First-principles data

* platinum (Pt): PBE C44 65.51 GPa [experimental value: C44 = 77 GPa (fcc)]
* trigonal HgZnSTe in P3m1: Stillinger-Weber (force field) C44 20.53 GPa
* tetragonal ScMgBiSb in P4/nmm: PET-OMat-S (machine-learned potential) C44 20.10 GPa
* tetragonal Co2NCl in P-4m2: PET-MAD-S 1.6 (machine-learned potential) C44 17.43 GPa, VRH Poisson's ratio 0.375, isotropic aggregate VP 5.352 km/s, shear sound speed (polycrystalline) 2.392 km/s, Debye temperature derived from elastic moduli 347.0 K
* trigonal trimagnesium dibismuthide (Mg3Bi2) in P-3m1, in the Mg3Sb2 lattice: PBEsol (remark: doubtful) C44 21.64 GPa, VRH Poisson's ratio 0.330, isotropic aggregate VP 3.546 km/s, shear sound speed (polycrystalline) 1.787 km/s, Debye temperature derived from elastic moduli 201.8 K [experimental value: unstrained Mg3Bi2 (P-3m1): longitudinal speed of sound = 3.12 km/s (polycrystal, resonant ultrasound spectroscopy), transverse speed of sound = 1.522 km/s (polycrystal, resonant ultrasound spectroscopy), Debye temperature = 175 K (single crystal, calorimetric, T^3 term of low-temperature heat capacity)]
* Cd4Mn2S3Se3 in P3m1: PET-OMat-S (machine-learned potential) C44 13.32 GPa, VRH Poisson's ratio 0.360, isotropic aggregate VP 3.874 km/s, shear sound speed (polycrystalline) 1.813 km/s, Debye temperature derived from elastic moduli 203.6 K
* rhombohedral Cd2Mg3S3Se2 in R3m: PET-OMAD-S (machine-learned potential) C44 12.90 GPa, VRH Poisson's ratio 0.371, isotropic aggregate VP 4.443 km/s, shear sound speed (polycrystalline) 2.014 km/s, Debye temperature derived from elastic moduli 231.9 K
* tetragonal CdFeO2 in P4/mmm, in the MgCdO2 lattice: PET-OMat-S (machine-learned potential) C44 45.36 GPa, VRH Poisson's ratio 0.386, isotropic aggregate VP 5.354 km/s, shear sound speed (polycrystalline) 2.306 km/s, Debye temperature derived from elastic moduli 338.5 K
* ReMoO6 in P4mm: PET-OMat-S (machine-learned potential) C44 62.20 GPa, VRH Poisson's ratio 0.271, isotropic aggregate VP 6.991 km/s, shear sound speed (polycrystalline) 3.917 km/s, Debye temperature derived from elastic moduli 540.8 K
* Zn2SnGeO6 in R3: rigid-ion Morse (force field) C44 105.8 GPa, VRH Poisson's ratio 0.279, isotropic aggregate VP 7.228 km/s, shear sound speed (polycrystalline) 4.003 km/s, Debye temperature derived from elastic moduli 611.8 K
* rhombohedral TiNbCSi in R3m: MACE-MPA-0 (machine-learned potential) C44 64.16 GPa, VRH Poisson's ratio 0.318, isotropic aggregate VP 6.793 km/s, shear sound speed (polycrystalline) 3.510 km/s, Debye temperature derived from elastic moduli 489.0 K
* HfCrTaN3 in P3m1: PET-OMat-S (machine-learned potential) C44 159.9 GPa, VRH Poisson's ratio 0.301, isotropic aggregate VP 5.905 km/s, shear sound speed (polycrystalline) 3.148 km/s, Debye temperature derived from elastic moduli 481.0 K